Calculated properties

According to r2SCAN meta-GGA, Hg substituting for Cu in Cu2CoSnSe4 (I-42m) (1 in 8) has a calculated gap between filled and empty levels of 0.000 eV.
According to DFT (PBEsol), In substituting for Li in LiLa2FeO6 (R-3) (1 in 4) (remark: not the ground state) has a substitution energy of 1.1 eV.
At the DFT (PBEsol) level, a (001)-oriented surface of Zr₂Sn (Pnma) (18.2 Å slab) shows a work function of 3.3 eV.
At the HSE06 hybrid DFT level, a (010)-oriented surface of BaTeI (Immm) (16.2 Å slab) shows a calculated smallest direct gap of 1.910 eV.
At the DFT-LDA level, a (010) slab of Cd₄ZnS₅ (~10 Å thick ({110} of the parent cubic lattice), outermost S replaced by O) shows an ionization energy of 5.8 eV.
According to r2SCAN meta-GGA, the (100) surface of SnGe2 (I-4m2) (4.2 Å film, hydrogen-capped) has a distance between the film's outermost nuclei other than H of 2.250 Å and a shortest distance between two atoms other than H of 2.423 Å.
According to HISS, Ge₅Si₅C₂ (P1) has a density of states within about 0.4 eV of the Fermi level of 0.036 states/eV per atom.
According to HSE06+D3(BJ), a substitutional tantalum impurity at the hafnium site (site 2 of 3) in Hf₃S₄Te₂ (P3m1) (1 out of 12) has a substitution energy of 2.7 eV.
At the DFT (PBEsol) level, MoMn₂Al (P4/mmm) shows a longitudinal speed of sound in a polycrystal of 6.907 km/s, a transverse speed of sound in a polycrystal of 3.750 km/s and an elastic Debye temperature of 537.1 K.
In experiments on WV2O6 (P42/mnm), the ordered moment is 0.9 μB (for V, neutron powder diffraction). At the DFT (PBEsol) level, WV2O6 (P42/mnm) shows a density of states within about 0.4 eV of the Fermi level of 0.564 states/eV per atom, a spin polarisation near the Fermi level of 46.15 % and a largest spin moment on one atom of 1.286 μB.
At the r2SCAN meta-GGA level, the (010) surface of LaFe2C2 (Fddd) (4.3 Å film) shows a mean distance to the nearest neighbour of 1.984 Å, a distance between the film's outermost nuclei of 2.878 Å and a shortest distance between two atoms of 1.788 Å.
At the PBEsol+SOC level, a (110)-oriented surface of MnRu₂As (Fm-3m) (4.2 Å slab) shows a work function of 4.6 eV.